{"formula": "GaN", "sg": "P63/mmc", "case": "at p = 1.5 GPa", "xc": "r2SCAN+rVV10", "cell volume per atom [Å3/atom]": 14.6, "observed": "GaN (P63mc) at ambient pressure: volume 11.52 Å³/atom (diffraction)"}
{"formula": "TiPI", "sg": "P3m1", "case": "at p = 1 GPa", "xc": "r2SCAN+rVV10+SOC", "cell volume per atom [Å3/atom]": 23.9}
{"formula": "Fe6GeSi", "sg": "P4/mmm", "xc": "SevenNet-0 (machine-learned potential)", "cell volume per atom [Å3/atom]": 11.7}
{"formula": "NbWSe4", "sg": "P-6m2", "xc": "PBE+D3(BJ)", "cell volume per atom [Å3/atom]": 20.4}
{"formula": "Cd2HgZn3Se6", "sg": "P3m1", "xc": "MACE-MPA-0+D3(BJ) (machine-learned potential)", "cell volume per atom [Å3/atom]": 25.8}
{"formula": "Au4VO4", "sg": "I-42m", "xc": "LDA", "cell volume per atom [Å3/atom]": 14.5}
{"formula": "Sn2ScTaO6", "sg": "Pmm2", "xc": "rev-vdW-DF2", "cell volume per atom [Å3/atom]": 13.8}
{"formula": "SnSTe", "sg": "R3m", "xc": "r2SCAN", "cell volume per atom [Å3/atom]": 28.0}
{"formula": "ZnHfP2", "sg": "R3m", "xc": "PET-MAD-S 1.6 (machine-learned potential)", "cell volume per atom [Å3/atom]": 22.5}
{"formula": "wurtzite ZnO", "sg": "P63mc", "case": "ε_[1-100] = -1%, uniaxial", "xc": "r2SCAN+D3(BJ)-ATM", "cell volume per atom [Å3/atom]": 11.7, "observed": "unstrained ZnO (P63mc): volume 11.90 Å³/atom (298 K, diffraction)"}
{"formula": "CdHg5Te6", "sg": "C2", "xc": "LDA", "cell volume per atom [Å3/atom]": 28.2}
{"formula": "HfZr3O8", "sg": "I-42m", "case": "ε_[110] = +0.5%, uniaxial", "xc": "PET-OMat-S (machine-learned potential)", "cell volume per atom [Å3/atom]": 11.5}
{"formula": "Mg5Cd2O7", "sg": "I4/mmm", "case": "(001) plane strained biaxially by +1.5%", "xc": "PBE", "cell volume per atom [Å3/atom]": 11.2}
{"formula": "θ-CuGa2", "xc": "PBE", "cell volume per atom [Å3/atom]": 16.1, "observed": "volume 15.59 Å³/atom (diffraction)"}
{"formula": "Ti2WAl9", "sg": "P4/mmm", "case": "ε_[001] = -1.6%, uniaxial", "xc": "PBEsol", "cell volume per atom [Å3/atom]": 15.2}
{"formula": "HfTa3C4", "sg": "Pm-3m", "xc": "r2SCAN", "cell volume per atom [Å3/atom]": 11.4}
{"formula": "LaScO3", "sg": "C2/m", "case": "(100) plane strained biaxially by -1%", "xc": "r2SCAN", "cell volume per atom [Å3/atom]": 16.1, "observed": "unstrained LaScO3 (Pnma): volume 13.31 Å³/atom (diffraction)"}
{"formula": "TiCo", "sg": "Pm-3m", "case": "at 4 GPa", "xc": "RPBE", "cell volume per atom [Å3/atom]": 13.3}
{"formula": "Mg2Ag3Zn", "sg": "R-3m", "xc": "MACE-MPA-0 (machine-learned potential)", "cell volume per atom [Å3/atom]": 18.9}
{"formula": "CuAlTe2", "sg": "P3m1", "xc": "MACE-MPA-0 (machine-learned potential)", "cell volume per atom [Å3/atom]": 28.2}
{"formula": "orthorhombic Mo2C", "case": "ε_[100] = -3%, uniaxial", "xc": "PBE", "cell volume per atom [Å3/atom]": 12.4}
{"formula": "Mg3Zn3Al4N8", "sg": "C2", "case": "ε_[010] = -1.5%, uniaxial", "xc": "r2SCAN", "cell volume per atom [Å3/atom]": 11.1}
{"formula": "SnPb3C2Ge2", "sg": "P3m1", "xc": "LDA", "cell volume per atom [Å3/atom]": 22.5}
{"formula": "Ni3CuIn2", "sg": "P-6m2", "xc": "PBE", "cell volume per atom [Å3/atom]": 14.4}
{"formula": "rocksalt PbSe", "case": "relaxed from Pnma", "xc": "rev-vdW-DF2", "cell volume per atom [Å3/atom]": 29.3, "observed": "volume 28.71 Å³/atom (diffraction)"}
{"formula": "face-centered cubic Ir", "case": "at p = 5 GPa", "xc": "PBEsol", "cell volume per atom [Å3/atom]": 13.9, "observed": "Ir (Fm-3m) at ambient pressure: volume 14.15 Å³/atom (diffraction)"}
{"formula": "MgCdHg2Te4", "sg": "Pmm2", "case": "ε_[001] = -0.75%, uniaxial", "xc": "PBE", "cell volume per atom [Å3/atom]": 36.0}
{"formula": "WMo", "sg": "R3", "xc": "PBEsol", "cell volume per atom [Å3/atom]": 15.8}
{"formula": "Fe2PtPd", "sg": "P4/mmm", "case": "ferromagnetic", "xc": "PBEsol", "cell volume per atom [Å3/atom]": 13.3}
{"formula": "ZrPN3", "sg": "Amm2", "xc": "PBEsol", "cell volume per atom [Å3/atom]": 14.5}
{"formula": "Lu2Sn2O7", "sg": "Fd-3m", "xc": "MACE-MPA-0 (machine-learned potential)", "cell volume per atom [Å3/atom]": 12.5}
{"formula": "LaInTe3", "sg": "P3m1", "xc": "PBE+D3(BJ)", "cell volume per atom [Å3/atom]": 37.1}